Calculations on Ag1 Al2 As1 Se2 (I-4m2) with vdW-DF-C09 yield a calculated band gap of 0.9 eV. With HSE, we obtain for ScZr3 intermetallic (Pmm2) (at the lattice parameters of YZr3) a calculated band gap of 0.0 eV. With HSE12s, we obtain for As1 In5 N4 (I-4m2) a calculated band gap of 0.0 eV. Calculations on Au2Si (gold silicide) (Fm-3m) with GGA-PBEsol yield a calculated band gap of 0.0 eV. With AM05, we obtain for Li4AuCl3 (lithium gold chloride) (Pm-3m) a calculated band gap of 3.5 eV. With HSE, we obtain for C2 K2 Mg1 O6 (R-3m) a calculated band gap of 6.2 eV. With HSE, we obtain for Cd1 Ga1 Sb1 Te1 (R3m) a calculated band gap of 0.6 eV. Calculations on AuGaSe2 (gold gallium selenide) (P1) (at the lattice parameters of AuGaTe2) with HSE06+D3(BJ) yield a calculated band gap of 1.8 eV. With evGW0@r2SCAN, we obtain for SrSnTe2 (R-3m) a calculated band gap of 1.8 eV. Calculations on Hf5Ni3 intermetallic (P4/mmm) with r²SCAN yield a calculated band gap of 0.0 eV. Calculations on Nb2Cu3 intermetallic (Immm) with LDA yield a calculated band gap of 0.0 eV. Calculations on Sc2In3N5 (scandium indium nitride) (Imm2) with DD-r2SCANH yield a calculated band gap of 2.2 eV. With r²SCAN, we obtain for wurtzite ZnS (P63mc) (-2.4% uniaxial strain along [11-20], other dimensions held) a calculated band gap of 2.8 eV. Experimentally, unstrained ZnS (P63mc) has a band gap of 3.87 eV. Calculations on Ta10VCr intermetallic (C2/m) with PBEsol+DMFT yield a calculated band gap of 0.0 eV. Calculations on CdHg3ZnSe5 (cadmium mercury zinc selenide) (Imm2) with B3PW91 yield a calculated band gap of 0.7 eV. Calculations on S3 Se3 Sn2 Zr1 (P3m1) (+1.5% strain applied along the [11-20] axis) with GW (G₀W₀@r2SCAN) yield a calculated band gap of 1.4 eV. Calculations on CdZn2HgSeTe3 (Cm) (+2% biaxial strain in the (001) plane) with r2SCAN+D3(BJ) yield a calculated band gap of 0.8 eV. Calculations on Cl1 F1 H4 Mg2 Rb2 (I4/mmm) with r2SCAN+D4 yield a calculated band gap of 2.7 eV. With LDA, we obtain for C1 Hf2 N3 Zr2 (Cmmm) a calculated band gap of 0.0 eV. With HSE, we obtain for TaNbPd2 intermetallic (P4mm) a calculated band gap of 0.0 eV. Calculations on Hg2ZnSe3 (mercury zinc selenide) (P3m1) (at p = 8 GPa) with HSE yield a calculated band gap of 0.6 eV. Calculations on Pb3SeO4I2 (Amm2) with LDA yield a calculated band gap of 1.2 eV. Calculations on SrMoF6 (strontium molybdenum fluoride) (I4/m) (-1% strain applied along the [110] axis) with GGA-PBEsol yield a calculated band gap of 0.0 eV. Calculations on As4 Cd1 Si2 Zn1 (I-4) with HSE yield a calculated band gap of 1.7 eV. Calculations on At1 Ba4 Cl3 H4 (I4mm) with GGA-PBEsol yield a calculated band gap of 2.9 eV. Calculations on Ge1 Hf3 O8 (Immm) with DD-r2SCANH yield a calculated band gap of 5.0 eV. With HSE, we obtain for YFe2Ga2C (yttrium iron gallium carbide) (P4/mmm) (+1.5% equibiaxial strain in (001)) a calculated band gap of 0.0 eV. With r²SCAN, we obtain for O2 S3 Sb2 Sr2 (C2/m) a calculated band gap of 1.3 eV. In experiments on O2 S3 Sb2 Sr2 (P21/c), the band gap is 2.44 eV (powder, diffuse reflectance). Calculations on ZrPd2Mg intermetallic (Fm-3m) with HSE12 yield a calculated band gap of 0.0 eV. Calculations on ScAlN2 (scandium aluminum nitride) (P4/nmm) with M06-SX yield a calculated band gap of 1.6 eV. With HSE, we obtain for Zr3RhIn3Ge2 (P-62m) a calculated band gap of 0.0 eV. Calculations on HfTiSe4 (hafnium titanium selenide) (P2/m) with r²SCAN (remark: doubtful: the gap is so narrow that the bands may be crossed or inverted) yield a calculated band gap of 0.1 eV.